Bi<sub>4</sub>CaSrO<sub>8</sub> [Cm, #8] (+2.4% biaxial (100) strain at constant perpendicular cell length) was studied in PET-OMAD-S+D3(BJ) (machine-learned potential) (remark: without LO-TO splitting), where its maximum zone-center phonon frequency (no LO-TO splitting) equals 652 cm⁻¹.
Within DFT-LDA, copper gallium selenide [Pm, #6] (under an applied pressure of 0.5 GPa) (remark: without LO-TO splitting) is found to have a maximum zone-center phonon frequency (no LO-TO splitting) of 267 cm⁻¹. Measurements on CuGaSe2 (I-42d) at ambient pressure find a highest zone-centre phonon of 257 cm⁻¹ (polarised infrared reflectivity).
Mg<sub>5</sub>S<sub>3</sub>SeTe [R3m, #160] was studied in DFT (PBEsol) (remark: without LO-TO splitting), where its maximum zone-center phonon frequency (no LO-TO splitting) equals 388 cm⁻¹.
GaCu<sub>4</sub>Y [Cmmm, #65] was studied in DFT (PBEsol) (remark: without LO-TO splitting), where its maximum zone-center phonon frequency (no LO-TO splitting) equals 278 cm⁻¹.
Within SevenNet-l3i5 (machine-learned potential), AuY [Cmcm, #63] (remark: without LO-TO splitting) is found to have a maximum zone-center phonon frequency (no LO-TO splitting) of 142 cm⁻¹.
Within PET-OMAD-S (machine-learned potential), SnHgCuAgTe<sub>4</sub> [I-4, #82] (remark: without LO-TO splitting) is found to have a maximum zone-center phonon frequency (no LO-TO splitting) of 177 cm⁻¹.
Within r2SCAN meta-GGA, PbSi5C6 [Pmm2] (remark: without LO-TO splitting) is found to have a maximum zone-center phonon frequency (no LO-TO splitting) of 892 cm⁻¹.
Within DFT (PBEsol), MoTa<sub>2</sub>NbB<sub>4</sub> [Amm2, #38] (remark: without LO-TO splitting) is found to have a maximum zone-center phonon frequency (no LO-TO splitting) of 689 cm⁻¹.
Zn<sub>3</sub>Mg<sub>2</sub>SSe<sub>4</sub> [R3m, #160] ((10-10) in-plane biaxial strain of +1.6%) was studied in HSE06 hybrid DFT (remark: without LO-TO splitting), where its maximum zone-center phonon frequency (no LO-TO splitting) equals 328 cm⁻¹.
Within CHGNet 0.3.0 (machine-learned potential), β-tungsten(VI) oxide [Pbcn, #60] (uniaxially strained by +1% along [100]) (remark: without LO-TO splitting) is found to have a maximum zone-center phonon frequency (no LO-TO splitting) of 1046 cm⁻¹.
Ga<sub>2</sub>Ni<sub>3</sub>Mn [P-3m1, #164] ((0001) in-plane biaxial strain of +1.5%) was studied in r2SCAN meta-GGA (remark: without LO-TO splitting), where its maximum zone-center phonon frequency (no LO-TO splitting) equals 268 cm⁻¹.
NiPtGe<sub>2</sub>Si<sub>2</sub> [R-3m, #166] (uniaxially strained by +1.2% along [0001]) was studied in r2SCAN meta-GGA (remark: without LO-TO splitting), where its maximum zone-center phonon frequency (no LO-TO splitting) equals 293 cm⁻¹.
PtLaI [P-3m1, #164] ((0001) in-plane biaxial strain of +2.25%) was studied in rev-vdW-DF2 (remark: without LO-TO splitting), where its maximum zone-center phonon frequency (no LO-TO splitting) equals 163 cm⁻¹.
ZrCdGa2 [P4/mmm] (at 1.5 GPa) was studied in HISS (remark: without LO-TO splitting), where its maximum zone-center phonon frequency (no LO-TO splitting) equals 227 cm⁻¹.
Within r2SCAN meta-GGA, Ti<sub>3</sub>C [R-3c, #167] (in the unit cell of Ti<sub>3</sub>O) (remark: without LO-TO splitting) is found to have a maximum zone-center phonon frequency (no LO-TO splitting) of 661 cm⁻¹.
Co<sub>4</sub>Mn<sub>3</sub>Ge [I4/mmm, #139] ((100) in-plane biaxial strain of +1.6%) was studied in PET-OMat-S (machine-learned potential) (remark: without LO-TO splitting), where its maximum zone-center phonon frequency (no LO-TO splitting) equals 281 cm⁻¹.